DFT results

Calculations on ordered Mg₀.₂₅Zn₀.₇₅S₀.₅Se₀.₅ (space group P3m1, trigonal) with HSE06@PBE yield a calculated electronic band gap of 2.4 eV.

With PBE0, we obtain for a (010) slab of aluminum orthoniobate (space group Pbcn, orthorhombic) (5.6 Å thick film) a calculated electronic band gap of 6.2 eV.

With HSE06@PBE, we obtain for C1 Pb1 Si1 Te1 (space group R3m, rhombohedral) a calculated electronic band gap of 0.6 eV.

In the lab, GaTe (C2/m) shows a band gap of 1.66 eV (monoclinic layered, photoluminescence). With GLLB-SC, we obtain for monoclinic GaTe (space group C2/m) a calculated electronic band gap of 1.3 eV.

Calculations on Ag1 As1 O2 (space group C2, monoclinic) with WC yield a calculated electronic band gap of 2.3 eV.

Calculations on Ag1 Li1 Na2 O2 (space group C2/c, monoclinic) with DFT (PBEsol) yield a calculated electronic band gap of 1.6 eV.

With LDA (VWN), we obtain for Hf1 Pt1 S2 Se2 (space group Pm, monoclinic) a calculated electronic band gap of 0.4 eV.

Calculations on ordered Ta₀.₅Nb₀.₅Mo₀.₅W₀.₅As₄ (space group Cm, monoclinic) with SCAN yield a calculated electronic band gap of 0.0 eV.

With DFT (PBEsol), we obtain for a (112̄0) slab of Co1 Mn1 S2 (space group R3̄m, rhombohedral) (3.4 Å thick film) (remark: doubtful) a calculated electronic band gap of 0.0 eV.

Calculations on the (010) surface of CaPbF4 (space group P21/m) (5.6 Å film) with HSE06@PBE yield a calculated electronic band gap of 6.0 eV.

Experimentally, bulk NbP (I41md) has a band gap of 0 eV (a metal, no gap). Calculations on a (110) slab of niobium monophosphide (space group I4₁md, tetragonal) (4.7 Å thick film) with PBEsol0 yield a calculated electronic band gap of 0.0 eV.

With WC, we obtain for the (010) surface of SnSiO4 (space group Cmmm) (12.9 Å film) a calculated electronic band gap of 1.5 eV.

When bulk MgO (rock-salt, Fm-3m) is measured, the band gap is 7.8 eV (approximate). With hybrid DFT (HSE06), we obtain for a (112̄0) slab of B4 magnesium monoxide (13.2 Å thick film) a calculated electronic band gap of 4.7 eV.

Experiment gives bulk BAs (F-43m) a band gap of 1.8 eV (approximate value). Calculations on a sheet of BAs (space group P63/mmc) (3 layers) with DFT (r2SCAN) yield a calculated electronic band gap of 0.2 eV.

Calculations on Ag1 Au2 Pt3 (space group Amm2, orthorhombic) with BLYP yield a calculated electronic band gap of 0.0 eV.

With DFT-LDA, we obtain for ScInSi2O7 (space group C2) a calculated electronic band gap of 3.3 eV.

Calculations on the (100) surface of SnGe (space group Pmna) (6.4 Å film, hydrogen-capped) with DFT (PBEsol) yield a calculated electronic band gap of 0.8 eV.

With PBE0@PBE, we obtain for a (010) slab of ordered In₀.₅Al₀.₅P₀.₂₅As₀.₇₅ (space group Cm, monoclinic) (8.2 Å thick film) a calculated electronic band gap of 2.5 eV.

Calculations on ordered Mg₀.₅Cd₀.₅O (space group P4̄m2, tetragonal) with r2SCAN0 yield a calculated electronic band gap of 3.5 eV.

In experiments on CrI3 (R-3), the optical gap is 1.51 eV (film, 2 layers, 10 K, transmission absorption spectroscopy). Calculations on a sheet of CrI3 (space group P3112) (2 layers) with PBE+D3(BJ) yield a calculated electronic band gap of 1.2 eV.

With DFT (r2SCAN), we obtain for a (001) slab of C11b Hf₂Cu (16.8 Å thick film) a calculated electronic band gap of 0.0 eV.

Calculations on a (010) slab of As1 Ga3 P1 Sb1 (space group Cm, monoclinic) (4.1 Å thick film) with PBE0@PBE yield a calculated electronic band gap of 2.8 eV.

With DFT (PBEsol), we obtain for ordered Al₀.₂₅Sc₀.₅In₀.₁₂₅Ga₀.₁₂₅N (space group Cmmm, orthorhombic) a calculated electronic band gap of 0.8 eV.

As measured, bulk CaCd2P2 (P-3m1) has a band gap of 1.58 eV (powder, photoluminescence). With hybrid DFT (HSE06), we obtain for the (11-20) surface of CaCd2P2 (space group P-3m1) (8.5 Å film) a calculated electronic band gap of 1.4 eV.